Calculated properties

TPSSh predicts that monoclinic BiNbO<sub>6</sub>Pb<sub>2</sub> (C2/m, #12) (using the Ba<sub>2</sub>BiNbO<sub>6</sub> cell parameters) has a calculated min. direct gap of 2.591 eV.
HSE06 hybrid DFT predicts that TaW2VP4 (P-6m2) (remark: doubtful: it includes the strain energy of another functional's geometry) has a formation energy of -0.74 eV/atom.
HSE06 hybrid DFT gives Ba2AgCu (P4/mmm) an average DOS within approximately ±0.2 eV of the Fermi level of 0.827 states/eV per atom.
PET-OMat-S (machine-learned potential) gives trigonal Al<sub>2</sub>BaSi<sub>2</sub> (P-3m1, #164) an atomic volume of 24.7 Å³ per atom. Measurements on Al2BaSi2 (Pnma) find a volume of 23.17 Å³/atom (90 K, diffraction).
r2SCAN meta-GGA predicts that orthorhombic Cd<sub>3</sub>HgTe<sub>4</sub> (Pmm2, #25) has an atomic volume of 35.3 Å³ per atom.
DFT-LDA predicts that monoclinic Br<sub>4</sub>Hf<sub>3</sub>N<sub>4</sub>Ti (Pm, #6) (remark: doubtful: it includes the strain energy of another functional's geometry) has a formation energy of -2.18 eV/atom.
r2SCAN meta-GGA predicts that rhombohedral LiNaSbTl (R3m, #160) has a formation energy of -0.39 eV/atom.
HISS+SOC predicts that cubic LiPd<sub>2</sub>Sn (Fm-3m, #225) (remark: without LO-TO splitting) has a maximum zone-center phonon frequency (no LO-TO splitting) of 358 cm^-1.
HSE06 hybrid DFT gives trigonal F<sub>6</sub>LiSrZn (P312, #149) (+1.5% biaxial strain in (0001), no Poisson relaxation) (remark: without LO-TO splitting) a maximum zone-center phonon frequency (no LO-TO splitting) of 437 cm^-1.
HSE06 hybrid DFT predicts that tetragonal CuGdGe<sub>2</sub>Mn (I-4m2, #119) has a wavenumber of the lowest-lying optical phonon at the Brillouin zone centre (negative if imaginary) of 87.58 cm^-1.
GFN1-xTB (tight binding) gives orthorhombic Al<sub>2</sub>As<sub>3</sub>Ga<sub>2</sub>Sb (Pmm2, #25) (remark: without LO-TO splitting) a maximum zone-center phonon frequency (no LO-TO splitting) of 360 cm^-1.
DFT-LDA gives hexagonal BaBr<sub>2</sub> ([1-100] axis strained uniaxially by +1.5%) an atomic volume of 31.6 Å³ per atom. In the lab, unstrained BaBr2 (Pnma) shows a volume of 33.90 Å³/atom (diffraction).
MACE-MPA-0 (machine-learned potential) gives orthorhombic AlAsGaSb (Pmm2, #25) ((001) biaxial strain, ε = -2.4%) an atomic volume of 25.9 Å³ per atom.
PBE0 gives orthorhombic AlIn<sub>2</sub>N<sub>4</sub>Sc (Amm2, #38) (P = 8 GPa) a calculated min. direct gap of 3.268 eV.
r2SCAN meta-GGA gives trigonal C<sub>6</sub>GeSn (P3m1, #156) a formation energy of 1.27 eV/atom.
HSE06 hybrid DFT gives Sc2CrAuC (P4/mmm) (at 4 GPa) an atomic volume of 15.8 Å³ per atom.